Simulation summary

EAM (force field) predicts that AgMg (Pm$\bar{3}$m) has a V/N of 19.7 Å^3/atom. In the lab, AgMg (Pm-3m) shows a volume of 18.00 Å³/atom (diffraction).
vdW-DF2 predicts that NiSi (Pmmn) (remark: doubtful: it relaxed to a cell whose proportions differ from the given one's by over 8%) has a V/N of 12.7 Å^3/atom. In the lab, NiSi (Pnma) shows a volume of 12.15 Å³/atom (diffraction).
PBE gives Sc$_{2}$Sb$_{2}$Se$_{3}$Te$_{3}$ (Pm) a V/N of 31.2 Å^3/atom.
r2SCAN gives Pd a V/N of 15.0 Å^3/atom. Measurements on it find a volume of 14.71 Å³/atom (diffraction).
PET-MAD-S 1.6 (machine-learned potential) gives TaScC$_{2}$ (R$\bar{3}$m) a V/N of 11.8 Å^3/atom.
PBEsol predicts that D03 Fe3Ga (Fm-3m) has a V/N of 11.6 Å^3/atom. Measurements on Fe3Ga (Pm-3m) find a volume of 12.67 Å³/atom (diffraction).
r2SCAN predicts that Hf3Nb2C2N3 (Imm2) has a V/N of 11.5 Å^3/atom.
PBEsol gives ZrN (P63/mmc) a V/N of 11.8 Å^3/atom. Measurements on ZrN (Fm-3m) find a volume of 11.99 Å³/atom (diffraction).